When PdNiB2 [Pmn21] is calculated with optB86b-vdW, the average volume per atom is 9 Å3/atom.

We ran MACE-MPA-0 (machine-learned potential) on PbZn3SSe3 [P3m1] (on the lattice of CdZn3SSe3) (remark: without LO-TO splitting) and found that its top zone-centre optical mode is 302 1/cm.

When InB4PSb2As2 [P1] is calculated with HSE06 hybrid DFT (remark: doubtful: it includes the strain energy of another functional's geometry), the enthalpy of mixing ΔH_mix from the I-4 end members InB4PSb4 and InB4PAs4 is 27.48 meV per atom.

When RePtMo2S8 [P-6m2] is calculated with rVV10, the elastic modulus C13 is 16.31 GPa, the elastic modulus C33 is 55.70 GPa, the elastic modulus C44 is 11.94 GPa, the maximum local spin moment is 0.397 μ_B and the Voigt-Reuss-Hill Poisson ratio ν_VRH is 0.307.

When hafnium orthosilicate [I-4m2] is calculated with PET-MAD-S 1.6 (machine-learned potential), the average volume per atom is 11 Å3/atom. Measurements on HfSiO4 (I41/amd) find a volume of 10.73 Å³/atom (diffraction).

We ran HSE06 hybrid DFT on BaMn2Sb2 [I4/mmm] ([100] axis strained uniaxially by +2%) (remark: not the ground state) and found that its D(E) averaged from about 0.2 eV below to about 0.2 eV above E_F is 0.135 states/eV per atom, its degree of spin polarisation around E_F is -26.38 % and its maximum local spin moment is 4.643 μ_B. As measured, unstrained BaMn2Sb2 (tetragonal ThCr2Si2-type, I4/mmm) has an ordered moment of 3.83 μB (single crystal, for Mn, 6 K, single-crystal neutron diffraction).

When Sc3AgGa2 [P4/mmm] is calculated with optPBE-vdW, the D(E) averaged from about 0.2 eV below to about 0.2 eV above E_F is 0.714 states/eV per atom.

We ran DFT (PBEsol) on CaZnGe [F-43m] (lattice fixed to that of CaZnSn) (remark: doubtful) and found that its total EPC strength λ is 0.202 and its electron MFP at 300 K is 9.524 nm.

When lithium nitride [Pm-3m] is calculated with HSE06 hybrid DFT, the theoretical direct gap E_g,dir is 2.549 eV.

We ran PET-OMat-S (machine-learned potential) on Mo2Ru3Cu2Rh [Amm2] and found that its min. optical phonon freq. at Γ (imag. as negative) is 55.67 1/cm.

When Mg4Rh3Ni [R-3m] is calculated with DFT (PBEsol), the D(E) averaged from about 0.2 eV below to about 0.2 eV above E_F is 0.510 states/eV per atom, the VRH shear modulus G is 60.18 GPa, the E_VRH is 154.8 GPa, the elastic modulus C11 is 215.1 GPa, the elastic modulus C12 is 80.22 GPa and the elastic modulus C13 is 65.59 GPa.

We ran DFT (PBEsol) on PtAg5 [Cmmm] and found that its volumetric mass density is 12.48 g cm⁻³, its average nearest-neighbor distance is 2.822 Å, its a-axis lattice constant is 4.058 Å, its b is 11.99 Å, its cell parameter along the c axis is 4.016 Å and its mean distance between the silver site and the 12 closest atoms is 2.846 Å.